First-principles data

Compound  Symmetry  Case  Theory  Result  lab value
cubic Ba2AlSbO6  No. 225  -  r2SCAN, averaged at 300 K  ⟨mh*⟩ 1.81 m_e  -
calcium metagermanate wollastonite  -  -  DFT (r2SCAN)  energy separation between the highest and second-highest valence bands at the VBM k-point 0.10 eV; smallest splitting between the lowest and next conduction bands near the conduction band minimum 1.48 eV; minimum VB1–VB2 splitting over states near the VBM 0.03 eV; energy separation between the CBM and the opposite-spin conduction band edge 0.00 eV; abs(Ev↑ − Ev↓) 0.00 eV  -
trigonal gallium sesquioxide  No. 164  -  hybrid DFT (HSE06)  calculated smallest direct gap 4.52 eV; density 5.53 g/cm³; ΔE vs. competing phases 174 meV per atom  Ga2O3 (α (corundum type), R-3c): density = 6.4762 g/cm³ (297 K, X-ray density); Ga2O3 (β, C2/m): smallest direct gap = 4.9 eV (ARPES)
tetragonal Ba4AcSbTe4  No. 139  -  r2SCAN+rVV10 with independent particles and HSE06's gap  ε∞ (IPA) 7.09; spread in the absorption edge across light polarizations 0.80 eV; photovoltaic efficiency limit for an absorber thickness of 500 nm 24.5 %; absorption coefficient at 589 nm 7.75 per μm  -
orthorhombic Mg2NF  No. 51  -  DFT (r2SCAN)  calculated band gap 2.00 eV  -
tetragonal CsLiMnS2  No. 119  -  DFT (r2SCAN)  ΔHf -1.42 eV atom⁻¹  -
rhombohedral KInS2  No. 166  -  r2SCAN+rVV10  ΔHf -1.15 eV atom⁻¹  -
Na2Ca3AgAs3  Amm2  -  hybrid DFT (HSE06)  calculated smallest direct gap 1.15 eV; density 3.93 g/cm³; ΔE vs. competing phases 2 meV per atom  -
tetragonal CsRbLi2Cl4  No. 99  -  r2SCAN+rVV10  magnetic moment 0.00 Bohr magnetons per atom  -
rhombohedral Al4C3  R-3m  -  DFT (r2SCAN)  ΔHf -0.22 eV atom⁻¹  formation enthalpy = -223.4 kJ/mol (powder, 298.15 K, oxygen bomb combustion calorimetry)
trigonal zinc(II) bromide  No. 152  temperature: 300  DFT (r2SCAN)  r2SCAN Boltzmann-transport lattice thermal conductivity κl along the best-conducting direction at 300 K 0.57 W/m-K; lowest directional κL at 300 K (r2SCAN, phonon BTE) 0.27 W/m-K; ratio of maximum to minimum directional lattice thermal conductivity at 300 K from the Boltzmann transport equation with the r2SCAN functional 2.09; Tr(κL)/3 of the isotopically pure material at 300 K (BTE, r2SCAN functional) 0.37 W/m-K; mean relative phonon linewidth at 300 K (BTE, r2SCAN) 6.4 %; fraction of the phonon thermal conductivity carried by interband tunneling at 300 K (r2SCAN BTE) 38 %  -
tetragonal Ba2Ca2P2O  No. 139  -  G0W0 from r2SCAN (with r2SCAN's spin-orbit coupling added)  calculated lowest direct G₀W₀ quasiparticle gap including SOC 1.45 eV; calculated ΔEg (direct minus fundamental, SOC-corrected G0W0) 0.00 eV  -
delta-tantalum(III) nitride  -  -  DFT (r2SCAN)  maximum zone-center phonon frequency without the nonanalytic correction 392 1/cm; wavenumber of the softest optical phonon 392 1/cm; r.m.s. frequency √⟨ω²⟩ of the vibrational modes 277 1/cm  -
monoclinic Sn2SeBr2  No. 12  -  r2SCAN+rVV10  density 5.11 g/cm³; ΔE vs. competing phases 41 meV per atom; energy of cohesion 3.17 eV atom⁻¹  -
rhombohedral Na6SrSb2S9  No. 148  -  DFT (r2SCAN)  density 2.80 g/cm³; energy of cohesion 3.16 eV atom⁻¹  -
orthorhombic CsInSiS4  No. 23  -  DFT (r2SCAN)  magnetic moment 0.00 Bohr magnetons per atom  -